[r²SCAN] Pa1 Pt4 Th2 (P-1, No. 2): Fermi velocity v_F = 2.44 10⁵ m/s
[r²SCAN] As1 Ni1 P2 Si2 (Imm2, No. 44): net spin moment = 0.00 μ_B/atom
[HSE] K2ZnF4 (I4/mmm): theoretical minimum direct band gap = 7.95 eV
[r²SCAN] Sr2TaSbO6 (P21/c): average electron effective mass = 0.58 mₑ
[GGA-PBEsol] Sb1 Y1 Zr1 (I4/mmm, No. 139): direction-averaged CLTE (PBEsol, full QHA, T = 300 K) = 9.1 ×10⁻⁶ K⁻¹, proportion of the positive thermal expansion contribution cancelled by negative-Grüneisen phonons at 300 K in PBEsol = 13 %
[PBEsol, harmonic] ordered Rb0.5Na0.5MgF3 (P4mm, No. 99): minimum PBEsol ω_opt at Γ (< 0 if imaginary) = 56 cm^-1, PBEsol maximum zone-center phonon frequency without the nonanalytic term = 470 cm^-1, lowest phonon frequency at cell-doubling q-points (PBEsol, negative if imaginary) = -49 cm^-1, PBEsol minimum phonon frequency ω_min (negative if imaginary, otherwise set to 0) = -49 cm^-1, PBEsol highest phonon frequency ω_max = 557 cm^-1
[HSE] Ga2 Te4 Zn1 (P-42m, No. 111): theoretical minimum direct band gap = 1.43 eV; vs lab value: Ga2 Te4 Zn1 (defect chalcopyrite, I-4): band gap = 1.35 eV (298 K, structure assignment uncertain)
[r²SCAN] I1 Lu1 O1 (P4/nmm, No. 129): electronic contribution to the dielectric constant = 4.52
[r²SCAN] Ba2 Ge3 Sr3 (I4cm, No. 108): net spin moment = 0.00 μ_B/atom
[r²SCAN] Ca1 Ga1 N3 Sn1 (R3m, No. 160): electronic dielectric permittivity ε_el (r2SCAN meta-GGA) = 6.36
[r²SCAN+rVV10] B3 F12 K1 Na2 (C222, No. 21): cell volume per atom = 14.8 A^3/atom
[HSE] Li2 O6 Te1 Zr1 (R3, No. 146): theoretical electronic band gap = 4.99 eV; vs lab value: band gap = 4.06 eV